Simulation summary

A substitutional tin impurity at the gallium site (SnGa) (next to 8 Ga and 4 Hf) in Ga₆ZrHf [P4/mmm] (substitution level 1/24) was studied in BLYP (remark: doubtful: it includes the strain energy of another functional's geometry), where its substitution energy equals 1.2 eV. Within vdW-DF-cx, Pd₆La₂B [P3̄m1] is found to have a DOS within ~0.4 eV of EF of 0.346 states/eV per atom. Sn2Si3GeSe12 [P1] was studied in DFT-PBEsol, where its calculated band gap equals 1.1 eV. Within r2SCAN+D3(BJ), a (100)-oriented NbLi₃O₄ surface [I4/mmm] (slab thickness = 10.2 Å) is found to have a surface formation energy of 0.9 J/m^2. Within hybrid DFT (HSE06), a (100)-oriented Ag₃MnSe₄ surface [I4̄2m] (slab thickness = 11.7 Å) (remark: doubtful: this k-mesh is coarse for a metal) is found to have a work function φ of 5.9 eV. Within MACE-MPA-0 (machine-learned potential), CoRu₃V₄ [P4/mmm] is found to have a volume of 13 Å3/atom. Within DFT-PBEsol, a (100)-oriented Ga₅InN₆ surface [C2] (slab thickness = 4.9 Å) is found to have a calculated band gap of 1.1 eV. Within DFT (r2SCAN), Mn substituting for Cu in CuInTe2 [I-42d] (1 in 10) (remark: doubtful: the moment doesn't fit the electron count, so bands are partly filled on this k-mesh) is found to have a cell spin magnetic moment of 4.837 μ_B and a maximum site-projected spin moment of 4.463 μ_B. Mg2Zn3Se2Te3 [Cm] was studied in r2SCAN+D3(BJ)-ATM, where its calculated largest gap near EF equals 1.221 eV and its calculated E_gap (HOMO-LUMO) equals 1.221 eV. A substitutional silicon impurity at the aluminum site (SiAl) (next to 6 Al and 8 Cu) in Al₄Cu₃Co [P4/mmm] (substitution level 1/16) was studied in SOGGA (remark: doubtful: it includes the strain energy of another functional's geometry), where its substitution energy equals 0.7 eV. Within r2SCAN+rVV10, Cr substituting for Fe in Mn3FeP2 [Pm] (1 in 4) (remark: doubtful: it includes the strain energy of another functional's geometry) is found to have a substitution energy of 0.3 eV. Within PET-OMAD-S (machine-learned potential), a substitutional gallium impurity at the silicon site (GaSi) in a sheet of SiTe (substitution level 1/18) is found to have a substitution energy of -0.6 eV. a (100)-oriented BaRbBr₃ surface [Pmmn] (slab thickness = 12.2 Å) was studied in DFT (LDA), where its ionization potential equals 5.7 eV. CuLaMgAsP [Cm] was studied in PET-MAD-S 1.6 (machine-learned potential), where its bulk modulus B equals 69 GPa. Within DFT (r2SCAN), a (101)-oriented Cr₃B₂ surface [P4/mbm] (slab thickness = 8.9 Å) is found to have a calculated band gap of 0.0 eV. Experimentally, bulk Cr3B2 (phase not stated) has a band gap of 0 eV (metallic, no gap). Within BEEF-vdW, the (100) surface of BaNi2SnSb [P4/nmm] (6.8 Å film) is found to have a DOS within ~0.2 eV of EF of 0.854 states/eV per atom. A neutral phosphorus-site vacancy (VP) (site 3 of 4) in Al₂PAs [P1] (cell size N_atoms = 32) was studied in AM05 (remark: doubtful: the moment doesn't fit the electron count, so bands are partly filled on this k-mesh), where its cell spin magnetic moment equals 0.556 μ_B and its maximum site-projected spin moment equals 0.113 μ_B. a (001)-oriented InMoO₄ surface [P2₁/c] (slab thickness = 7.3 Å) was studied in hybrid DFT (HSE06), where its ionization potential equals 6.7 eV. A sheet of InSiS3 was studied in DFT (LDA), where its CBM depth below vacuum equals 4.8 eV. The (110) surface of zinc-blende BePo [F-43m] (10.3 Å film) was studied in hybrid DFT (HSE06), where its ionization potential equals 5.1 eV. Within DFT-PBEsol, Cd2ZnHgSe2Te2 [Cm] is found to have a volume of 30 Å3/atom. Within BEEF-vdW, Ta3Mo [Imma] is found to have a DOS within ~0.2 eV of EF of 1.033 states/eV per atom. Within PBEsol+DMFT, PdCo₂Sc₃ [P4/mmm] is found to have a largest long-lived d-shell local moment in the paramagnetic state of 0.342 μ_B, a highest instantaneous on-site magnetic moment of the d electrons of 1.431 μ_B and a quasiparticle mass renormalisation of 1.504. W substituting for Nb in cubic perovskite BaNbO3 [Pm-3m] (1 in 7) was studied in DFT (r2SCAN), where its DOS within ~0.4 eV of EF equals 0.262 states/eV per atom. Within DFT (r2SCAN), Pb substituting for In (next to 3 Pd, 2 Pt and 6 Ti) in Ti2PtPdIn2 [P-6m2] (1 in 12) is found to have a unit cell dimension a of 4.635 Å, a lattice parameter c of 5.605 Å, a mean dopant-site bond length (CN = 11) of 2.923 Å and a ΔV/V (per-atom volumes) of 0.664 %. Within DFT (r2SCAN), a (112̄0) thin film of ReCsCl₆ (with a thickness of about 14 Å, orientation given in the ordered crystal's own axes) is found to have a DOS within ~0.2 eV of EF of 0.482 states/eV per atom, a spin polarization near the Fermi level of 100 % and a maximum site-projected spin moment of 1.424 μ_B. Within DFT-PBEsol, a (112̄0)-oriented AgPdV₂S₄ surface [P3̄m1] (slab thickness = 7.8 Å) is found to have a work function φ of 4.6 eV. A (110) thin film of CaP₃ (roughly 11 angstroms thick) was studied in hybrid DFT (HSE06), where its work function φ equals 4.1 eV. Within hybrid DFT (HSE06), NbDyO₄ [C2/c] is found to have a calculated band gap of 5.1 eV. In the lab, it shows a band gap of 4.9 eV (monoclinic fergusonite, powder, 300 K, diffuse reflectance). A substitutional copper impurity at the zinc site (CuZn) in ZnPt₄La [Cmmm] (substitution level 1/6) was studied in DFT (r2SCAN), where its unit cell dimension a equals 5.531 Å, its length of lattice vector b equals 8.935 Å, its lattice parameter c equals 4.428 Å, its mean dopant-site bond length (CN = 8) equals 2.642 Å and its ΔV/V (per-atom volumes) equals -0.274 %. A substitutional tin impurity at the germanium site (SnGe) (6-fold site) in OsLaGe₃ [I4mm] (doped with 16.7% tin) was studied in revTPSS, where its DOS within ~0.4 eV of EF equals 0.372 states/eV per atom. Within DFT (LDA), a substitutional sulfur impurity at the bromine site (SBr) in Tl₅F₃Br₂ [C2/m] (doped with 25% sulfur) is found to have a calculated largest gap near EF of 1.511 eV and a calculated E_gap (HOMO-LUMO) of 0.000 eV.